1. CoFe (Pm-3m), (110) surface, 9.9 Å film: TM (remark: doubtful: it includes the strain energy of another functional's geometry) surface energy 2.96 J/m2
2. La3NTeSe (P21/m), (110) surface, 3.8 Å film: DFT (LDA) density of states within about 0.2 eV of the Fermi level 0.911 states/eV per atom
3. TaRh (P4/mmm), (101) surface, 18.2 Å film: r²SCAN+SOC surface energy 2.42 J/m2
4. Ge4MoRu (P21/m): DFT-r2SCAN formation energy -0.08 eV/atom
5. CoNiSn4 (R-3m), (11-20)-oriented surface, 4.3 Å thick layer: DFT-r2SCAN density of states within about 0.2 eV of the Fermi level 0.624 states/eV per atom
6. Co2MnNi2Pt3 (Cm): WC net magnetic moment 1.24 μB/atom
7. PbSSnTe (P21/m), (010)-oriented surface, 6.5 Å thick layer: TASK ionization energy 4.37 eV
8. As2AuGe (I-42d), neutral vacancy on the Ge sublattice (V_Ge), pure-element reservoirs, 32-atom supercell: DFT-r2SCAN formation energy 2.16 eV
9. cubic MgO2: DSH calculated widest gap near the Fermi level 9.150 eV, calculated gap between filled and empty levels 9.150 eV; vs experiment: MgO2 (Pa-3): optical gap 4.41 eV (nanostructure, UV-Vis absorption)
10. MgPb7Se8 (P-1), Sn substituting for Pb (site 3 of 4), 1 in 14: DFT (LDA) (remark: doubtful: it includes the strain energy of another functional's geometry) substitution energy 0.22 eV
11. Au3Lu, (100) surface slab, t ≈ 7 Å, outermost Au atoms replaced with Cu: DFT-r2SCAN work function 3.83 eV
12. N5Ta4V (P-6m2), neutral vacancy on the vanadium sublattice (v_V), simulation box of 40 atoms: DFT-r2SCAN density of states within about 0.4 eV of the Fermi level 0.237 states/eV per atom, spin polarisation near the Fermi level 34.69 %, net spin moment of the cell 1.707 μB, largest spin moment on one atom 0.616 μB
13. CCo3CuLa (P6/mmm), N substituting for C (N_C), 1 of 6 replaced: DFT-HSE06 density of states within about 0.4 eV of the Fermi level 0.364 states/eV per atom
14. half-Heusler GeNiTi (F-43m): sX-LDA calculated band gap 0.18 eV
15. LuSn2Zn (P4/nmm): DFT-PBEsol density of states within about 0.2 eV of the Fermi level 0.416 states/eV per atom
16. BeGeN2 (Pna21), (010)-oriented surface, 5.9 Å thick layer: DFT-HSE06 mean distance to the nearest neighbour 1.689 Å, distance between the film's outermost nuclei 4.408 Å, shortest distance between two atoms 1.589 Å